Sn3Ge4Si3 (Cm), +2% biaxial strain in the (11-20) plane by PBEsol => atomic volume 25.9 Å3/atom
MoReS4 (Cm) by PBE+D3(BJ) => heat of formation -0.71 eV per atom
InLiO (P4/mmm) by SevenNet-l3i5 (machine-learned potential) => bulk modulus B 85 GPa
LaBiIn2O6 (P-3m1) by MACE-MPA-0 (machine-learned potential) => bulk modulus B 126 GPa
cadmium(II) chloride, sheet, uniaxially strained in-plane by +3%, normal to a shortest lattice vector by PBEsol => average nearest-neighbor distance ⟨dNN⟩ 2.615 angstrom, thickness excluding van der Waals radii 2.827 angstrom, shortest Cl–X distance (X in the first shell) 2.615 angstrom, maximum first-shell bond length around chlorine 2.664 angstrom, in-plane lateral strain -0.936 %
Cd2Zn2SeSTe2 (P3m1) by revPBE => average electron effective mass 0.12 m_e
Mn2CuAuIn8 (P422), +1% strain applied along the [110] axis by PBE => computed bandgap 0.00 eV
zinc germanium nitride (P21/c), uniaxial ε_[100] = +2%, ε⊥ = 0 by PBEsol => computed bandgap 1.37 eV; vs observed: ZnGeN2 (Pna21): band gap 3.4 eV (vapor-liquid-solid grown, photoluminescence)
InGa3Al2As6 (P3m1), (11-20) biaxial strain, ε = +0.5% by r2SCAN+rVV10 => average electron effective mass 0.08 m_e
Mo2S3Se, sheet, -1.5% uniaxial strain along a shortest lattice vector by GFN1-xTB (tight binding) => computed minimum direct band gap 1.463 eV
olivine-type LiCdPO4, -2.25% strain applied along the [100] axis by PBEsol (remark: doubtful) => hole effective mass (harmonic mean over directions) 2.362 m_e
β-tridymite silicon dioxide (P63/mmc), +0.8% strain applied along the [0001] axis by non-SCC DFTB (tight binding) (remark: without LO-TO splitting) => highest phonon wavenumber at q = 0 (without LO–TO splitting) 1272 cm⁻¹; vs observed: unstrained SiO2 (rutile (stishovite), P42/mnm): highest zone-centre phonon 967 cm⁻¹ (Raman scattering)
rock-salt tin(II) telluride by SevenNet-0 (machine-learned potential) => bulk modulus B 46 GPa; vs observed: bulk modulus 45.7 GPa (cubic, single crystal, 80 K, from single-crystal elastic constants)
selenium (Pbam) by PBE+D3(BJ) => atomic volume 23.1 Å3/atom; vs observed: Se (P21/c): volume 28.47 Å³/atom (173 K, diffraction)
Si3Ge5 (P-43m), (001) biaxial strain, ε = -0.5% by GFN1-xTB (tight binding) => lowest optical phonon frequency at Γ (imaginary shown as negative) 68.44 cm⁻¹
tetragonal calcium manganate by PBE => largest on-site spin moment 2.485 μB; vs observed: CaMnO3 (perovskite, Pnma): ordered moment 2.6 μB (for Mn, neutron diffraction)
WMoSe4, sheet by PBEsol => hole effective mass (harmonic mean over directions) 0.532 m_e
MnSnNAs (P3m1) by PBEsol => atomic volume 17.8 Å3/atom
scandium niobate (P-4m2) by HSE06 => computed minimum direct band gap 3.552 eV; vs observed: ScNbO4 (monoclinic wolframite-type, P2/c): band gap 4.8 eV (powder, UV-vis diffuse reflectance)
Hf2Ge (I4/mcm), (001) biaxial strain, ε = +2% by optB88-vdW => atomic volume 19.9 Å3/atom
AuAgO (F-43m) by PBE => density of states within about 0.2 eV of the Fermi energy 0.968 states/eV per atom, mean magnitude of the group velocity on the Fermi surface 1.405 10⁵ m/s
tetragonal hafnia by PBE => bulk modulus B 180 GPa; vs observed: HfO2 (PbCl2 type, Pnma): bulk modulus 340 GPa
CuAlTe2 (Amm2) by PBE+D3 => density of states within about 0.2 eV of the Fermi energy 0.247 states/eV per atom, mean magnitude of the group velocity on the Fermi surface 8.805 10⁵ m/s
TaRu2Co (P4/mmm) by MACE-MPA-0 (machine-learned potential) => Hill shear modulus 113.4 GPa, Hill Young's modulus EH 298.6 GPa, elastic modulus C11 365.2 GPa, elastic modulus C12 194.0 GPa, elastic modulus C13 234.4 GPa, elastic modulus C33 392.9 GPa
Zr2S3Se (P3m1) by LDA => computed bandgap 0.26 eV
Mg2Pb2SeTe3 (Fmm2), constrained to the Mg2Cd2SeTe3 lattice by r2SCAN (remark: doubtful: the gap is so narrow that the bands may be crossed or inverted) => computed bandgap 0.11 eV
Bi2RuScO6 (P4/mmm) by r2SCAN (remark: doubtful: it includes the strain energy of another functional's geometry) => heat of formation -1.59 eV per atom
Cu2HgSnSe4 (I-4) by SevenNet-l3i5 (machine-learned potential) (remark: without LO-TO splitting) => highest phonon wavenumber at q = 0 (without LO–TO splitting) 198 cm⁻¹
Pt2Ni2GeSi3 (Pm), (001) biaxial strain, ε = -0.8% by r2SCAN => computed bandgap 0.00 eV
Sc2InN3 (P-3m1), strained +1.2% in shear between [0001] and [1-100] by PBEsol => hole effective mass (harmonic mean over directions) 0.405 m_e
WNb (Pm-3m) by PBE => a-axis length 3.239 angstrom, theoretical density 13.52 g/cc, average nearest-neighbor distance ⟨dNN⟩ 2.805 angstrom, shortest Nb–X distance (X in the first shell) 2.805 angstrom, maximum first-shell bond length around niobium 2.805 angstrom
BaCu3O4 (Cmmm), +2% biaxial strain in the (001) plane by LDA => a-axis length 5.528 angstrom, unit-cell edge length b 11.06 angstrom, lattice parameter c 3.768 angstrom, theoretical density 5.648 g/cc, average nearest-neighbor distance ⟨dNN⟩ 2.020 angstrom, shortest O–X distance (X in the first shell) 1.902 angstrom; vs observed: BaCu3O4 (Cmmm): a = 5.54, b = 10.97, c = 3.94 Å (diffraction, on the paper's own axes)